Calculated properties

β-InSe [No. 194] by rVV10 (remark: without LO-TO splitting) → maximum zone-center phonon frequency (no LO-TO splitting) 212 cm⁻¹ [measured: highest zone-centre phonon = 227 cm⁻¹ (micro-Raman at room temperature)]
NbRuO4 (niobium ruthenium oxide) [No. 65], at the lattice parameters of NbGeO4 by PBEsol+SOC → DOS near E_F (about ±0.2 eV) 0.511 states/eV per atom, largest local spin magnetic moment μ_spin 0.648 μ_B, largest magnitude of the atomic orbital moment μ_L 0.010 μ_B
AsSb [No. 12] by HSE06+D3(BJ) → calculated band gap E_g 0.00 eV [measured: AsSb (R3m): band gap = 0 eV (metallic, no gap)]
TiMnO4 [P21/c] by DFT-r2SCAN → minimum first-shell distance around Mn 1.872 angstrom, distance from manganese to the furthest atom in its first coordination sphere 1.914 angstrom
wurtzite HgSe by DFT (LDA) → ΔE_f -0.18 eV atom⁻¹ [measured: HgSe (cubic, F-43m): formation enthalpy = -59 kJ/mol]
Zn3Cd2STe4 [No. 160], +2.25% [1-100]/[11-20] shear strain by MACE-MPA-0 (machine-learned potential) → strain energy E_s 0.625 meV/atom, tangential stress 0.283 GPa
In [Fm-3m] by DFT-r2SCAN → cell volume per atom 26.4 Å3/atom [measured: In (I4/mmm): volume = 25.49 Å³/atom (diffraction)]
ZrTiVN3 (zirconium titanium vanadium nitride) [No. 164], P-3m1 ordered phase, 0% dissimilar pairs by WC (remark: doubtful: it includes the strain energy of another functional's geometry) → configurational energy (P3m1 ordering taken as zero) 4.783 meV/atom
Ag3Bi2 intermetallic [No. 12], at the lattice parameters of Ag3In2 by WC → DOS near E_F (about ±0.2 eV) 0.386 states/eV per atom
AlMo intermetallic [No. 12] by PET-OMAD-S (machine-learned potential) → cell volume per atom 15.0 Å3/atom
Hf2VSeS5 [No. 8], 3 GPa by TM → magnetic moment per atom 0.12 μB/atom
CsBrF6 [No. 166] by DFT-HSE06 → calculated band gap E_g 5.26 eV
RbBr3 (rubidium bromide) [No. 166] by MS2 → cell volume per atom 53.0 Å3/atom
Ta2Si (tantalum silicide) [No. 140], +2.4% uniaxial deformation along [110], cell otherwise fixed by DFT-HSE06 → calculated band gap E_g 0.00 eV [measured: unstrained Ta2Si (I4/mcm): band gap = 0 eV (metallic, no gap)]
MgIrLi2 intermetallic [No. 123] by DFT-r2SCAN (remark: doubtful) → DOS near E_F (about ±0.2 eV) 0.432 states/eV per atom, average band velocity magnitude at E_F 5.872 10⁵ m/s
Sc2RuPd intermetallic [No. 225] by DFT (LDA) → DOS near E_F (about ±0.2 eV) 0.382 states/eV per atom, average band velocity magnitude at E_F 4.680 10⁵ m/s
CoPd4Ga5 intermetallic [No. 123] by DFT-PBEsol → calculated band gap E_g 0.00 eV
Y5Mn3Sb8 (yttrium manganese antimonide) [No. 166] by MACE-MPA-0 (machine-learned potential) → cell volume per atom 27.4 Å3/atom
fluorite-type FeSi2 by DFT-PBEsol → DOS near E_F (about ±0.2 eV) 0.860 states/eV per atom, average band velocity magnitude at E_F 4.135 10⁵ m/s, Hill shear modulus 34.41 GPa, Young's modulus (Voigt–Reuss–Hill average) 97.32 GPa, relative energy E_rel (reference: Cmce structure) 189.7 meV/atom, VRH Poisson's ratio 0.414 [measured: FeSi2 (Cmce): Young's modulus = 205 GPa]
φ-In2Ag [No. 140], uniaxial strain ε = -1.5% along [001] by DFT-r2SCAN → calculated density 8.357 g/cm^3, average nearest-neighbor distance 2.919 angstrom, distance from silver to the furthest atom in its first coordination sphere 2.966 angstrom, average transverse strain 0.557 %
tetragonal RuTa, +1% (100) biaxial strain by HSEsol → calculated band gap E_g 0.00 eV
BaZrIrAl [F-43m] by MACE-MPA-0 (machine-learned potential) (remark: without LO-TO splitting) → maximum zone-center phonon frequency (no LO-TO splitting) 231 cm⁻¹
Ba2WO5 [Pnma], +1.5% biaxial strain in the (001) plane by DFT-PBEsol → calculated E_g^dir 2.881 eV [measured: unstrained Ba2WO5 (Pnma): band gap = 3.9 eV (powder, UV-vis diffuse reflectance)]
Na2MgSiSe4 [No. 121] by DFT-PBEsol → min. optical phonon freq. at Γ (imag. as negative) 50.16 cm⁻¹
Sn3Ge12Si [No. 160], +1.6% (0001) biaxial strain by DFT-r2SCAN → strain perpendicular to the (0001) plane -0.654 %
C7H8S [No. 4] by HSE06+D3 → unit-cell parameter a 5.579 angstrom, b-axis length 4.927 angstrom, unit cell dimension c 12.44 angstrom, calculated density 1.219 g/cm^3, average nearest-neighbor distance 1.136 angstrom, lattice parameter β (conventional cell) 98.09 °
2H-BaNiO3 [P63/mmc], -2% biaxial strain in the (0001) plane by M06-SX → calculated E_g^dir 3.678 eV
Ba3Sc4O9 (barium scandium oxide) [No. 148], -3% (0001) biaxial strain by DFT-PBEsol → strain energy E_s 25.45 meV/atom, average of the two in-plane principal stresses (tension taken as positive) -9.774 GPa
C4N5S3 [No. 2], 1 GPa by HSE06+D3(BJ) → cell volume per atom 12.8 Å3/atom [measured: C4N5S3 (P-1) at ambient pressure: volume = 14.26 Å³/atom (293 K, diffraction)]
AuAgRb2Cs2P2 [No. 5], +3.6% [010]/[100] shear strain by DFT-HSE06 → calculated E_g^dir 1.621 eV, directional harmonic mean hole mass ⟨1/m_h*⟩⁻¹ 1.556 mₑ, strain energy E_s 0.949 meV/atom, tangential stress 0.116 GPa
hexagonal La2O2S [P-3m1], +1.5% biaxial strain in the (0001) plane by DFT-PBEsol → cell volume per atom 19.6 Å3/atom [measured: unstrained La2O2S (P-3m1): volume = 19.70 Å³/atom (diffraction)]
H8TiP2F6 [No. 164] by DD-PBE0 → calculated E_g^dir 9.634 eV